DFT results

Formula & Space group & System & observed & Theory & Remark & Result \\
\hline
monoclinic C2H3AgClN & P21/m, No. 11 & at a pressure of 0.5 GPa & - & optB88-vdW & - & theoretical direct band gap 3.168 eV \\
IrAg2Ni & I4/mmm & - & - & PET-OMat-S (machine-learned potential) & - & G_H 25.37 GPa; E_Hill 72.14 GPa; single-crystal elastic constant C11 176.2 GPa; single-crystal elastic constant C12 173.9 GPa; single-crystal elastic constant C13 124.4 GPa; single-crystal elastic constant C33 187.6 GPa \\
CuNb2O6 & P42/mnm & - & - & r2SCAN & - & largest local spin magnetic moment μ_spin 0.701 μB \\
tetragonal RuNiAl2 & P4/mmm, No. 123 & - & - & HSE12 & - & theoretical bandgap 0.00 eV \\
hexagonal SiTe (silicon monotelluride) & P63mc, No. 186 & - & - & rev-vdW-DF2 & - & volume 31.8 Å³/atom \\
CrNi4 & I4/m & - & - & LDA & - & average DOS within approximately ±0.2 eV of the Fermi level 1.248 states/eV per atom \\
trigonal ZnO (zinc oxide) & P3m1, No. 156 & (0001) plane strained biaxially by +2.4% & unstrained ZnO (P63mc): refractive index 2.02 & M08-HX & - & absorption edge at α = 10 μm⁻¹ 5.917 eV; reflectance at 589 nm 7.017 %; RI at 589 nm 1.721; Im(ñ) at 589 nm 0.000; RI at 193 nm 1.940; Im(ñ) at 193 nm 0.326 \\
trigonal Na2PtC6N6 & P-31m, No. 162 & (0001) plane strained biaxially by +0.5% & - & HSE06 & - & theoretical bandgap 7.28 eV \\
tetragonal W3MoCu2Al10 & P4/mmm, No. 123 & - & - & TM & doubtful: the average over energy may be far from the value at the Fermi level itself, and can even change the other way & average DOS within approximately ±0.4 eV of the Fermi level 0.160 states/eV per atom \\
perovskite bismuth indate & Pna21, No. 33 & (100) plane strained biaxially by +2.25% & unstrained BiInO3 (Pna21): volume 13.99 Å³/atom (diffraction) & r2SCAN & - & volume 14.5 Å³/atom \\
monoclinic Ba2CaMgCd2P2As2 & Cm, No. 8 & - & - & HSE06 & - & theoretical bandgap 1.37 eV \\
27H-silicon carbide & - & (0001) plane strained biaxially by -0.5% & - & r²SCAN+D3(BJ)-ATM & - & energy difference ΔE with respect to the unstrained lattice 1.025 meV per atom; average in-plane stress (tensile positive) -3.234 GPa \\
orthorhombic Zn3HgSe2Te2 & Amm2, No. 38 & - & - & GAM & doubtful: it includes the strain energy of another functional's geometry & ΔE_f -0.28 eV/atom \\
tetragonal MnAl2B2 & P4/mbm, No. 127 & - & - & r2SCAN & - & magnetic moment 0.41 μB per atom \\
LiICl2 & P63/mmc & - & - & HSE06 & - & theoretical direct band gap 2.102 eV; hole eff. mass (directional harmonic avg.) 0.957 m_0; median of the energy distribution of optical transitions 9.035 eV \\
Mn2Fe5Pt3 & P2/m & - & - & PBEsol & doubtful & ⟨d⟩ from the Pt site to its 12 NNs 2.627 angstrom \\
hexagonal Cr2AlN & P63/mmc, No. 194 & - & - & RPA@PBEsol & doubtful: it includes the strain energy of another functional's geometry & ΔE_f -0.33 eV/atom \\
orthorhombic Ga4AlAs3Sb2 & Imm2, No. 44 & at a pressure of 0.5 GPa & - & LAK & - & theoretical direct band gap 0.958 eV \\
cubic Fe2Pt & Fd-3m, No. 227 & spin-parallel state & - & PBEsol & - & magnetic moment 1.69 μB per atom \\
rhombohedral KSbSeTe & R3m, No. 160 & - & - & PBEsol & - & CBM effective mass 0.15 m_0 \\
tetragonal FeIr6Cu & P4/mmm, No. 123 & -2.4% [110] uniaxial strain & - & r2SCAN & - & length of lattice vector a 3.766 angstrom; unit-cell parameter c 7.695 angstrom; volumetric mass density 19.37 g/cm3; average distance from each atom to its closest neighbor 2.630 angstrom; minimum distance from Ir to its nearest neighbors 2.630 angstrom; longest Ir bond length in the first coordination shell 2.703 angstrom \\
triclinic C12H8Br2AuN4 & P-1, No. 2 & at a pressure of 2.5 GPa & - & r²SCAN+D3(BJ) & - & volume 11.1 Å³/atom \\
triclinic VTaS4 & P-1, No. 2 & - & - & r²SCAN+SOC & doubtful: it includes the strain energy of another functional's geometry & ΔE_f -1.02 eV/atom \\
orthorhombic InS (indium monosulfide) & Pnnm, No. 58 & - & - & mBEEF & - & hole eff. mass (directional harmonic avg.) 0.598 m_0 \\
hexagonal GST-147 & P-3m1, No. 164 & applied [0001]–[1-100] shear of +4.5% & GeSb4Te7 (amorphous): optical gap 0.5 eV (film, optical transmission) & LDA (VWN) & - & theoretical bandgap 0.20 eV \\
hexagonal UFeAl & P-62m, No. 189 & - & a = 6.672 Å (Fe2P type) & PBEsol & - & length of lattice vector a 6.426 angstrom; unit-cell parameter c 3.963 angstrom; volumetric mass density 11.28 g/cm3; average distance from each atom to its closest neighbor 2.575 angstrom \\
hexagonal SrPdSb & P63/mmc, No. 194 & - & - & SevenNet-0 (machine-learned potential) & - & single-crystal elastic constant C44 15.27 GPa; ν_VRH 0.347; polycrystalline longitudinal sound velocity 3.542 km/s; S-wave velocity of the polycrystalline material 1.713 km/s; θ_D^el 189.4 K \\
TlSe-type InGaTe2 & I4/mcm, No. 140 & - & - & r2SCAN & - & volume 30.9 Å³/atom \\
triclinic C18H16N4O2 & P-1, No. 2 & at a pressure of 2 GPa & C18H16N4O2 (P-1): a = 5.416, b = 7.29, c = 10.426 Å (single crystal, 293 K, single-crystal X-ray diffraction, on the paper's own axes) & r²SCAN+D3(BJ) & doubtful & unit-cell parameter c 9.907 angstrom \\
monoclinic VPd6Au2 & C2/m, No. 12 & applied [001]–[010] shear of +3% & - & PBEsol & - & average DOS within approximately ±0.2 eV of the Fermi level 0.987 states/eV per atom; spin polarization near the Fermi level 28.86 %; largest local spin magnetic moment μ_spin 0.708 μB; energy difference ΔE with respect to the unstrained lattice 4.026 meV per atom; stress in shear 2.895 GPa \\
columbite-type tin dioxide & - & (100) plane strained biaxially by -1.5% & unstrained SnO2 (P42/mnm): volume 11.97 Å³/atom (diffraction) & SOGGA & - & volume 11.8 Å³/atom \\
monoclinic Au2AgCo2Zn2 & C2/m, No. 12 & - & - & PBEsol+SOC & - & magnetic moment 0.42 μB per atom \\